First-principles data

* monoclinic ordered MgS0.25Te0.75 (Cm, monoclinic): r2SCAN meta-GGA shortest S–neighbor distance in the first coordination shell 2.468 Å, distance from sulfur to the furthest atom in its first coordination sphere 2.560 Å
* orthorhombic BeHF (I212121, orthorhombic), (100) in-plane biaxial strain of -3%: HSE06+BSE ground-state direct-exciton binding energy 1.681 eV, optical gap (lowest bright exciton) 6.471 eV, 589 nm refractive index with excitonic contributions included 1.580
* CaYIr2 (P4/mmm): GGA-PBEsol lowest optical-branch frequency at the BZ center (negative for an imaginary mode) 99.54 cm⁻¹
* trigonal HfFe2Pd9 (P-3m1, trigonal): HSE06 hybrid DFT (remark: not the ground state) theoretical band gap Eg 0.00 eV
* PtZnC4N4 (P42/mcm): r²SCAN+D3(BJ) theoretical smallest valence-to-conduction band gap at the same k-point 4.485 eV
* tetragonal CdSiP2 (I-42d, tetragonal), pressurized to 2 GPa: PET-OMAD-S (machine-learned potential) average volume per atom 20.4 Å³ per atom
* orthorhombic SrMoO4 (Cmcm, orthorhombic): GGA-PBEsol (remark: without LO-TO splitting) ω_max(Γ) 904 cm⁻¹; vs observed: SrMoO4 (I41/a): highest zone-centre phonon 887 cm⁻¹ (powder, Raman)
* trigonal Ta5MoCN5 (P3m1, trigonal): SevenNet-0 (machine-learned potential) (remark: without LO-TO splitting) ω_max(Γ) 676 cm⁻¹
* Mg3BN3 (P4/mmm), +2% uniaxial strain along [001], other dimensions held: GGA-PBEsol energy difference ΔE with respect to the unstrained lattice 3.138 meV atom⁻¹, uniaxial stress (tension positive) 5.073 GPa
* WMo3SSe7 (P3m1), at 6 GPa: PET-OMAD-S+D3(BJ) (machine-learned potential) (remark: without LO-TO splitting) ω_max(Γ) 447 cm⁻¹
* hexagonal Si5C (P-6m2, hexagonal), -1% [1-100] uniaxial strain: HSEsol average volume per atom 16.3 Å³ per atom
* CsAsH2 (Cm): DFT-LDA average volume per atom 21.5 Å³ per atom
* tetragonal Ti2Pt2AlSb (I-42d, tetragonal): GGA-PBEsol (remark: without LO-TO splitting) ω_max(Γ) 336 cm⁻¹
* hexagonal Ta3In3Al2 (P-62m, hexagonal): r²SCAN+SOC average volume per atom 18.7 Å³ per atom
* Nb2WMo (Cmm2): SCAN average volume per atom 16.6 Å³ per atom
* orthorhombic WNbSiGe (Pmm2, orthorhombic): GGA-PBEsol density of states within about 0.2 eV of the Fermi energy 0.519 states/eV per atom, GH 56.10 GPa, E_VRH 153.2 GPa, Poisson's ratio (Voigt–Reuss–Hill average) 0.366, polycrystalline longitudinal elastic wave velocity vl 5.147 km s⁻¹, transverse acoustic velocity vT in polycrystalline form 2.368 km s⁻¹